Benchmark for RbIO3 (R3m)

### Density
| source | value | notes |
|---|---|---|
| DFT (PBE) | 4.32 g/cm³ | calculated |
| r2SCAN meta-GGA | 4.62 g/cm³ | calculated |
| r2SCAN+rVV10 | 4.8 g/cm³ | calculated |
| HSE06+D3 | 4.82 g/cm³ | calculated |
| HSE06 hybrid DFT | 4.48 g/cm³ | calculated |
| DFT (PBEsol) | 4.842 g/cm³ | calculated |
| expt. | 4.471 g/cm³ | 305 K |
| expt. | 4.56 g/cm³ | - |

### Band gap
| source | value | notes |
|---|---|---|
| revPBE+D3(BJ) | 2.04 eV | calculated |
| WC | 1.50 eV | calculated |
| GW (G0W0 from PBE) | 4.65 eV | calculated |
| optB88-vdW | 2.47 eV | calculated |
| G0W0 with spin-orbit coupling | 4.89 eV | calculated |
| mBJ | 3.95 eV | calculated |
| HSE06 hybrid DFT | 3.97 eV | calculated |
| DFT (PBE) | 2.84 eV | calculated |
| GW (G0W0 from r2SCAN) | 5.12 eV | calculated |
| an optimally tuned hybrid with spin-orbit coupling | 4.76 eV | calculated |
| r2SCAN meta-GGA | 3.23 eV | calculated |
| vdW-DF3-opt2 | 2.39 eV | calculated |
| DFT-LDA | 2.08 eV | calculated |
| DFT (PBEsol) | 2.42 eV | calculated |
| expt. | 4.0 eV | powder |

### Lattice constant c
| source | value | notes |
|---|---|---|
| DFT (PBEsol) | 7.794 Å | calculated |
| r2SCAN meta-GGA | 7.874 Å | calculated |
| DFT (PBE) | 8.207 Å | calculated |
| HSE06 hybrid DFT | 7.97 Å | calculated |
| expt. | 7.892 Å | - |
| expt. | 7.854 Å | - |

### Lattice constant a
| source | value | notes |
|---|---|---|
| r2SCAN meta-GGA | 6.391 Å | calculated |
| HSE06 hybrid DFT | 6.435 Å | calculated |
| DFT (PBEsol) | 6.298 Å | calculated |
| DFT (PBE) | 6.473 Å | calculated |
| expt. | 6.413 Å | - |